DFT results

Formula & Symmetry & Case & Theory & Remark & Result & experiment \\
\hline
tin silicide (SnSi$_{3}$) & R$\bar{3}$m, no. 166 & - & PET-OMAD-S (machine-learned potential) & - & lowest optical-branch frequency at the BZ center (negative for an imaginary mode) -79.26 cm⁻¹ & - \\
scandium indium nitride (ScInN$_{2}$) & Cm, no. 8 & - & GGA-PBEsol & - & lattice parameter a 14.10 Å; unit-cell edge length b 3.234 Å; lattice parameter c 6.441 Å; mass per unit volume 6.544 g cm⁻³; average nearest-neighbour interatomic distance 2.246 Å; β (conventional cell) 103.2 ° & - \\
Ta-Nb-Ru compound Ta$_{3}$Nb$_{4}$Ru$_{7}$ & P4mm, no. 99 & - & GGA-PBE & - & lattice parameter a 3.060 Å; lattice parameter c 24.01 Å; mass per unit volume 11.98 g cm⁻³; average nearest-neighbour interatomic distance 2.719 Å; smallest first-neighbour distance of ruthenium 2.666 Å; largest Ru–ligand distance in the first coordination shell 3.269 Å & - \\
zinc-blende CdS & F$\bar{4}$3m, no. 216 & - & PBEsol+D3(BJ) & - & computed energy gap 0.91 eV & band gap = 2.5 eV (β, zincblende) \\
Sr$_{2}$TiN$_{2}$Br$_{2}$ & I4/mmm, no. 139 & - & GGA-PBEsol & - & cell volume per atom 19.6 A^3/atom & - \\
V-Pd-Cd compound V$_{3}$PdCd$_{8}$ & P4/mmm, no. 123 & - & optB86b-vdW & not the ground state & magnetization M 0.71 μ_B/atom & - \\
dhcp Pd & - & +1% biaxial strain in the (0001) plane & MEAM (force field) & - & lowest optical-branch frequency at the BZ center (negative for an imaginary mode) 64.95 cm⁻¹ & - \\
Na2Li2MnO4 & Cmcm & - & PBE+U & - & largest local magnetic moment (spin contribution) 2.960 Bohr magnetons & - \\
sodium tantalum oxide (Na$_{2}$Ta$_{4}$O$_{11}$) & R$\bar{3}$c, no. 167 & - & GGA-PBEsol & - & cell volume per atom 12.0 A^3/atom & volume = 11.92 Å³/atom (293 K, diffraction) \\
WMoS$_{2}$Se$_{2}$ & P$\bar{3}$m1, no. 164 & -1% uniaxial strain along [1-100] & r2SCAN+D3(BJ) & - & lattice parameter a 3.211 Å; lattice parameter c 25.45 Å; mass per unit volume 7.288 g cm⁻³; average nearest-neighbour interatomic distance 2.439 Å; smallest first-neighbour distance of molybdenum 2.399 Å; largest Mo–ligand distance in the first coordination shell 2.520 Å & - \\
lanthanum nickel silicide (LaNiSi$_{2}$) & Cmcm, no. 63 & - & GGA-PBE & - & computed energy gap 0.00 eV & - \\
hafnium vanadium nitride (Hf$_{2}$V$_{3}$N$_{5}$) & R$\bar{3}$m, no. 166 & +1.6% biaxial strain in the (0001) plane, other dimensions held & GGA-PBEsol & doubtful & strain energy 10.32 meV atom⁻¹ & - \\
In3AlGaAs5 & Cm & +1% uniaxial strain along [010], other dimensions held & HSE06@PBE & - & computed smallest valence-to-conduction band gap at the same k-point 0.767 eV & - \\
hcp Re & - & +0.8% uniaxial strain along [1-100] & PET-OMat-S (machine-learned potential) & - & cell volume per atom 15.1 A^3/atom & unstrained Re (P63/mmc): volume = 14.71 Å³/atom (diffraction) \\
GeSiO$_{4}$ & Imm2, no. 44 & at 7.5 GPa & r²SCAN & - & computed smallest valence-to-conduction band gap at the same k-point 4.960 eV & - \\
Sb2SSeTe & R3m & -0.75% biaxial strain in the (0001) plane & GLLB-SC & - & computed smallest valence-to-conduction band gap at the same k-point 0.924 eV & - \\
Si$_{3}$C$_{2}$Ge & I$\bar{4}$m2, no. 119 & - & GGA-PBEsol & - & lattice parameter a 3.255 Å; lattice parameter c 14.84 Å; mass per unit volume 3.820 g cm⁻³; average nearest-neighbour interatomic distance 1.987 Å & - \\
TiSSe & - & two-dimensional (2D) nanosheet & LDA & - & near-Fermi-level density of states (DOS, window half-width ≈ 0.2 eV) 0.246 states/eV per atom & - \\
B$_{2}$NSb & P3m1, no. 156 & - & LDA & - & cell volume per atom 11.5 A^3/atom & - \\
Mg$_{2}$TiGeO$_{6}$ & R3, no. 146 & - & GGA-PBE & - & lattice parameter a 5.063 Å; lattice parameter c 13.92 Å; mass per unit volume 4.274 g cm⁻³; average nearest-neighbour interatomic distance 1.918 Å & - \\
Ir2PtCuAl4 & Pm & - & GGA-PBE & - & smallest first-neighbour distance of copper 2.642 Å; largest Cu–ligand distance in the first coordination shell 2.897 Å & - \\
Ga$_{4}$AlP$_{4}$As & Imm2, no. 44 & +0.8% biaxial strain in the (001) plane & GFN1-xTB (tight binding) & - & cell volume per atom 22.6 A^3/atom & - \\
MoSSe & - & two-dimensional (2D) nanosheet & r²SCAN & doubtful & IP 5.46 eV & - \\
InSe & - & sheet, +4.8% biaxial strain in its plane & LDA & - & computed energy gap 0.55 eV & - \\